compound  space group  case  theory  remark  calculated smallest direct gap [eV]  observed
cubic Sn3N4 (tin nitride)  I-43d, cubic  -  PBE0@PBE  -  1.057  Sn3N4 (γ, spinel, Fd-3m): band gap 1.55 eV
In2AlN3  Cmc21  +2% biaxial strain in the (001) plane  DFT (LDA)  -  0.481  -
monoclinic In4S3Se3  P2/m, monoclinic  biaxially strained by +1.5% in the (001) plane  PBE+D3(BJ)  doubtful: the gap is so narrow that the bands may be crossed or inverted  0.232  -
tetragonal Cd2SeTe  P-4m2, tetragonal  -  DFT-PBEsol  -  0.402  -
orthorhombic Ti2LuNaO6  Amm2, orthorhombic  pressurized to 2.5 GPa  hybrid DFT (HSE06)  -  4.472  -
antifluorite beryllium carbide  -  [110] axis strained uniaxially by +3%  DFT-PBEsol  -  3.715  -
rhombohedral SnHfCs4Cl12  R-3m, rhombohedral  biaxially strained by -3% in the (10-10) plane  HSE06@PBE  -  4.245  -
Mo4S3Te5  Cm  -1.5% uniaxial strain along [100]  HSE06@PBE  -  0.672  -
anatase-type zirconia  I4_1/amd, tetragonal  lattice fixed to that of SnO2  HSEsol  -  5.706  unstrained ZrO2 (monoclinic, P21/c): smallest direct gap 5.3 eV (electron energy loss spectroscopy)
hexagonal yttrium orthoaluminate  P6_3/mmc, hexagonal  [1-100] axis strained uniaxially by -1.6%  HSE06@PBE  -  5.793  -
NaCl-type strontium telluride  -  biaxially strained by +3% in the (001) plane  SCAN  -  2.905  unstrained SrTe (Fm-3m): smallest direct gap 3.6 eV (optical spectroscopy)
ScSbSe2Te  -  2D slab  HSEsol  -  1.742  -
hexagonal LiBr (lithium bromide)  P6_3mc, hexagonal  lattice fixed to that of LiCl  DFT-PBEsol  -  5.327  unstrained LiBr (Fm-3m): band gap 7.6 eV
corundum-type indium oxide  R-3c, rhombohedral  biaxially strained by +2% in the (0001) plane  DFT-PBE  -  1.150  unstrained In2O3 (Ia-3): optical gap 3.7 eV
HfSi3O8  C2  -0.8% uniaxial strain along [001]  WC  -  5.572  -
orthorhombic AlGaAs2  Pmc2_1, orthorhombic  -  r2SCAN+D3(BJ)  -  1.476  -
Na2SrSnO4  P-6m2  +0.8% uniaxial strain along [0001]  GLLB-SC  -  2.497  -
cubic PbKCl3  Pm-3m, cubic  -  HSE06@PBE  -  2.756  -
cubic SnHfSr2O6  Fm-3m, cubic  -  HSE06@PBE  -  5.808  -
MgZnTi2O6  R3  -  DFT-PBEsol  -  3.169  -
WSSe  -  2D slab  PBEsol+SOC  -  1.549  -
NaSrIn3P4  P-43m  +3% biaxial strain in the (001) plane, other dimensions held  hybrid DFT (HSE06)  -  0.637  -
monoclinic SnGaInO5  P2/m, monoclinic  -  DFT-PBEsol  -  1.189  -
HfZrSiGeTe8  -  sheet  HSE06@PBE  -  1.357  -
trigonal La2ScYO6  P-3m1, trigonal  -  DFT (r2SCAN)  -  2.561  -
Sr3HfTiO7  I4mm  -  PBE0  -  4.395  -
rhombohedral ZnHfO3  R32, rhombohedral  [0001] axis strained uniaxially by +0.75%  TPSS  -  3.718  -
monoclinic Mo4SSe7  Pm, monoclinic  -  HSE06@PBE  -  1.479  -
HfSiO4  I41/amd  +3.38% shear strain between [100] and [001]  DFT-PBEsol  -  5.479  -
orthorhombic GeZrO3  Amm2, orthorhombic  pressurized to 1.5 GPa  DFT-PBE  -  3.015  -
TiSiC2  P3m1  -  GW (G0W0 from PBE)  -  1.781  -
tetragonal GaAlSc4N6  P4/nmm, tetragonal  biaxially strained by +1.5% in the (100) plane  DFT (LDA)  -  0.146  -